Simulation summary

La2HfZrTa2O12 (Pc)
functional: r²SCAN
bulk modulus K: 170 GPa

(110) HfFeSn surface (F-43m)
functional: r²SCAN
specific surface energy: 1.64 J m-2

KSrMg2SnSi (P4/nmm)
functional: r²SCAN+rVV10
density: 3.11 g/cm³
signed distance to the hull of all other phases (positive above): 41 meV/atom
cohesive energy per atom: 2.84 eV per atom
electronic DOS g(E_F): 0.21 per eV per atom

Li3Cu(SO4)2·2H2O (P1)
functional: an optimally tuned hybrid (PBE-based, with a spin-orbit correction)
calculated lowest direct band gap minus fundamental band gap from the optimally tuned hybrid: 0.06 eV

antiperovskite Ni3CuN, elements: metals
functional: r²SCAN
ΔE for the lowest-energy site swap of two unlike atoms: 0.84 eV

AgTa3V2O13 (C2)
functional: r²SCAN+rVV10
density: 6.90 g/cm³
signed distance to the hull of all other phases (positive above): 49 meV/atom
cohesive energy per atom: 6.60 eV per atom

SmPt4B (P6/mmm)
functional: r²SCAN
remark: 4f moments left out
magnetic moment per atom: 0.00 μB per atom

Pt3Si (Immm)
functional: r²SCAN
formation energy per atom: -0.56 eV per atom
expt.: Pt3Si (phase not stated): formation enthalpy = -211 kJ/mol (298 K)

Al4SiC4 (Pmmn)
functional: LDA
calculated band-gap energy: 1.08 eV
expt.: Al4SiC4 (hexagonal wurtzite-type Al4SiC4, P63mc): band gap = 2.5 eV (phase modulated spectroscopic ellipsometry)

Cr2Pa2O11 (R-3m)
functional: r²SCAN
mean atomic volume: 19.4 A^3/atom

Sc4TiN5 (I4/mmm)
functional: r²SCAN
formation energy per atom: -2.12 eV per atom

CsSc3HfGeN3 (Cmcm)
functional: r²SCAN
formation energy per atom: -1.50 eV per atom

Fe3CoB8 (Pm)
functional: r²SCAN
density: 6.09 g/cm³
signed distance to the hull of all other phases (positive above): 75 meV/atom
cohesive energy per atom: 5.79 eV per atom
electronic DOS g(E_F): 0.23 per eV per atom

Rb3OCl (Pnma), non-spin-polarized
functional: r²SCAN+rVV10
density: 3.59 g/cm³
cohesive energy per atom: 2.93 eV per atom

SrCu7O12 (Im-3), neutral oxygen vacancy, oxygen-rich environment
functional: r²SCAN
energy of formation: 0.42 eV

TlNbO3 (thallium metaniobate) (P1)
functional: r²SCAN
mean atomic volume: 15.3 A^3/atom

BaLaY4O8 (Pmn21)
functional: r²SCAN
mean atomic volume: 15.1 A^3/atom

Na6VO4(O2)2 (P21/m)
functional: r²SCAN
shear modulus μ: 18 GPa
tensile modulus: 47 GPa

(111) Mn11Pd21 surface (P4/mmm)
functional: r²SCAN
specific surface energy: 1.52 J m-2

RaHgTe2 (I4/mcm)
functional: DD-r²SCANH with spin-orbit coupling
calculated band-gap energy: 2.15 eV

(100) Si2(CN2)N2 surface (Aea2)
functional: r²SCAN+rVV10
specific surface energy: 1.50 J m-2

KCuIr2S4 (P-3m1)
functional: r²SCAN
mean atomic volume: 19.2 A^3/atom

CuAl2PN4 (I-42m)
functional: r²SCAN
calculated band-gap energy: 2.02 eV

rocksaline MgMoN2
functional: r²SCAN
mean atomic volume: 9.6 A^3/atom
expt.: volume = 9.68 Å³/atom (298 K, diffraction)